CoCu8 (Immm) was studied in DFT (PBEsol), where its average volume per atom equals 11.2 Å3/atom. A thin (001)-oriented layer of intermetallic VFe2Pt2 (thickness ≈ 8 Å, indexed as {110} in the underlying tetragonal cell, Pd substituted for the outermost Pt) was studied in vdW-DF-C09 (remark: doubtful), where its density of states within about 0.2 eV of the Fermi energy equals 0.989 states/eV per atom, its near-EF spin polarization equals -38.32 % and its maximum local spin moment equals 2.721 Bohr magnetons. intermetallic TaNbCo2 (P21/m, No. 11) was studied in HSE06 hybrid DFT, where its theoretical Eg equals 0.00 eV. LaNiCuSi2 (I-4m2) was studied in r2SCAN meta-GGA, where its length of lattice vector a equals 4.135 Å, its c lattice constant equals 9.717 Å, its crystal density equals 6.343 g/cc, its average distance from each atom to its closest neighbor equals 2.539 Å and its min. internuclear distance equals 2.378 Å. Niobium substituting for aluminum (Nb_Al) in NiAs-type aluminum arsenide (substitution level 1/36) was studied in r2SCAN meta-GGA, where its length of lattice vector a equals 3.758 Å, its c lattice constant equals 5.933 Å, its average distance from the dopant site to its 6 nearest neighbors equals 2.649 Å and its change in cell volume per atom equals 0.351 %. PtNiF2 (R-3m) was studied in HSE12, where its maximum local spin moment equals 1.778 Bohr magnetons. A neutral vacancy on the radium sublattice (V_Ra) in Ra2ZrO4 (radium zirconium oxide) (I4/mmm, No. 139) (relative to the pure elements, supercell of 35 atoms) was studied in HSE06 hybrid DFT (remark: doubtful: it includes the strain energy of another functional's geometry), where its energy of formation equals 8.59 eV. Measurements on WTe2 (6-layer polytype, Pmn21) find a band gap of 0.03 eV (film, doped, 2 layers, 10 K, ARPES). Within HSE06 hybrid DFT, zinc substituting for tungsten (Zn_W) in 2H-tungsten ditelluride (substitution level 1/8) (remark: doubtful: a hybrid seldom loses a moment, so this one has probably kept a false state from its start) is found to have a theoretical largest energy gap near the Fermi level of 0.221 eV, a theoretical ε(lowest unoccupied) − ε(highest occupied) of 0.221 eV, a total spin magnetic moment of the cell of 0.000 Bohr magnetons and a maximum local spin moment of 0.000 Bohr magnetons. Within rVV10, arsenic substituting for sulfur (As_S) (site 1 of 3) in PtTa2S6 (platinum tantalum sulfide) (C2/m, No. 12) (substitution level 1/18) is found to have a density of states within about 0.4 eV of the Fermi energy of 0.175 states/eV per atom. Sodium substituting for tin (Na_Sn) in rutile tin dioxide (P42/mnm, No. 136) (x_Na = 25%) was studied in r²SCAN+D3(BJ), where its total spin magnetic moment of the cell equals 3 Bohr magnetons and its maximum local spin moment equals 0.781 Bohr magnetons. Within DFT (PBEsol), the V3SiC (001) surface (Pnma, No. 62) (d_slab = 16.7 Å) is found to have a surface energy γ of 2.99 J/m2. Within DFT (PBEsol), the (101) facet of BaPbCl4 (barium lead chloride) (P4/mmm, No. 123) (d_slab = 16.3 Å) is found to have an electron affinity of 3.79 eV.